Computed values

Compound & Space group & Case & Functional & Result & measured \\
\hline
trigonal Cu$_{3}$Sc$_{3}$SeS$_{5}$ & P31m & with the lattice vectors of Cu$_{3}$Al$_{3}$SeS$_{5}$ & HSE06 & computed smallest direct gap 1.030 eV & - \\
tetragonal MgSc$_{3}$Ru$_{2}$ & P4/mmm & - & SCAN & average DOS within approximately ±0.2 eV of the Fermi level 0.609 states/eV per atom & - \\
orthorhombic LiPr$_{2}$O$_{3}$H & Immm & - & LDA+U & max. atomic spin moment m$_{s}$ 1.865 μB & - \\
orthorhombic niobium disilicide & Cmcm & biaxial ε$_{∥}$ = +1.2%, (001) plane & r2SCAN & a-axis lattice constant 3.584 angstrom; b 14.43 angstrom; lattice parameter c 3.543 angstrom; mass per unit volume 5.403 g/cm³; average nearest-neighbor distance 2.524 angstrom; smallest first-neighbour distance of niobium 2.640 angstrom & unstrained NbSi2 (C40, P6222): density = 5.66 g/cm³ \\
InSbO3 & R3m & - & LDA & hole effective mass m$_{h}$* harmonically averaged over directions 1.859 m_0; modulus of rigidity (Hill average) 28.00 GPa; VRH-averaged elastic modulus E 75.97 GPa; single-crystal elastic constant C11 172.1 GPa; single-crystal elastic constant C12 109.5 GPa & - \\
rhombohedral In$_{2}$Al$_{5}$Sb$_{7}$ & R3m & - & r²SCAN+D4 & average volume per atom 30.7 Å^3/atom & - \\
Na2WOCl5 & I4mm & - & v2-sregTM & average DOS within approximately ±0.2 eV of the Fermi level 0.404 states/eV per atom & - \\
chalcopyrite magnesium silicon arsenide & I-42d & - & sX-LDA & computed band gap E$_{g}$ 1.55 eV & band gap = 1.83 eV \\
Ba4Zn4SiGePb2 & Imm2 & - & HISS & computed band gap E$_{g}$ 0.00 eV & - \\
monoclinic Ba$_{3}$MoO$_{6}$ & C2/m & - & HSE06 & formation enthalpy -2.57 eV/atom & - \\
cubic Ca$_{7}$MgSi$_{4}$ & P-43m & - & PBEsol & CBM effective mass 0.60 m_0 & - \\
orthorhombic Cu$_{2}$HgGeS$_{2}$Se$_{2}$ & Fmm2 & - & HSE06 & average volume per atom 21.8 Å^3/atom & - \\
orthorhombic Al$_{2}$CoRh$_{3}$Ni$_{2}$ & Fmmm & - & r2SCAN & average DOS within approximately ±0.4 eV of the Fermi level 0.584 states/eV per atom; spin polarization P close to the Fermi level -36.50 %; max. atomic spin moment m$_{s}$ 1.772 μB & - \\
HfTiZn2 & P4mm & - & PBEsol & bulk modulus 113 GPa & - \\
TaAlN & P4/nmm & - & r2SCAN & average volume per atom 13.1 Å^3/atom & - \\
HgGaAlS3Se & P1 & -1% biaxial strain in the (010) plane & r2SCAN & energy relative to the unstrained structure 1.190 meV/atom; average in-plane stress (tensile positive) -0.815 GPa & - \\